formula  space group  system  functional  result  measured
tetragonal K2ZrGeSe4  I-42m, #121  -  DFT-r2SCAN  volume 29.7 Å³ per atom  -
tetragonal ThSnSb  P4/nmm, #129  -  r²SCAN+rVV10  volume 29.2 Å³ per atom  -
hexagonal lanthanum tribromide  -  -  r²SCAN+rVV10  theoretical smallest direct gap 3.60 eV  band gap = 5.9 eV
hexagonal LiYSn  P63mc, #186  -  DFT-r2SCAN  volume 23.3 Å³ per atom  -
LaBiMn2O6  R3  -  DFT-r2SCAN  total magnetic moment per atom 0.80 μB/atom  -
cubic NaTl2GaF6  Fm-3m, #225  -  DFT-r2SCAN  high-frequency dielectric constant ε_∞ 2.89; lowest zone-center optical phonon frequency 51 cm^-1; highest phonon frequency at Γ with the non-analytical term correction 524 cm^-1  -
DyCuOTe  P4/nmm  -  DFT-r2SCAN  E_hull (compound itself excluded from the hull) 44 meV per atom  -
monoclinic NaBi5Te8  C2/m, #12  temperature: 300  Boltzmann equation in PET-MAD, on a structure that the potential relaxed and DFT didn't  MLIP-BTE ⟨κ_lat⟩ at 300 K 0.60 W m-1 K-1; lattice thermal conductivity along the most conductive direction at 300 K from the Boltzmann transport equation with a machine-learned potential 0.98 W m-1 K-1; phonon thermal conductivity κ_ph in the direction where it is lowest, from the Boltzmann equation with an ML potential at 300 K 0.28 W m-1 K-1; κ_ph anisotropy ratio (max/min, 300 K, MLFF + BTE) 3.49; direction-averaged LTC in the isotopically pure limit at 300 K (MLP-based phonon BTE) 0.60 W m-1 K-1; mode-averaged relative phonon linewidth ⟨Γ/ω⟩ (MLFF + BTE, 300 K) 5.0 %  -
hexagonal Cu3Ta7O19  P63/m, #176  element: O  DFT-r2SCAN  mean screening shift of the O 1s core level 1.27 eV  -
orthorhombic ThCoP  Pnma, #62  -  DFT-r2SCAN  D_calc 9.79 g/cc; E_hull (compound itself excluded from the hull) 210 meV per atom; E_coh 5.64 eV atom⁻¹; DOS at E_F 0.54 per eV per atom  -
monoclinic AgHgNO3  Cm, #8  -  r²SCAN+D4  volume 14.9 Å³ per atom  -
LaThN2Br  C2/m  -  r²SCAN+rVV10  r2SCAN BTE 4ph share of heat-carrying phonon scattering at T = 300 K 8 %; largest principal value of the r2SCAN BTE lattice thermal conductivity tensor at 300 K 10.87 W m-1 K-1  -
orthorhombic LiI·H2O  Pmma, #51  -  DFT-HSE06  theoretical electronic band gap 4.81 eV  -
hexagonal BiPO4  P3121  -  DFT-r2SCAN  D_calc 5.51 g/cc; E_hull (compound itself excluded from the hull) 10 meV per atom; E_coh 4.92 eV atom⁻¹  density = 5.534 g/cm³ (ximengite, X-ray)
tetragonal KLi(NO3)2  P-4, #81  -  DFT-r2SCAN  high-frequency dielectric constant ε_∞ 2.06; lowest zone-center optical phonon frequency 36 cm^-1; highest phonon frequency at Γ with the non-analytical term correction 1516 cm^-1  -
monoclinic HgAlS2  C2/m, #12  -  DFT-HSE06  theoretical electronic band gap 2.96 eV  -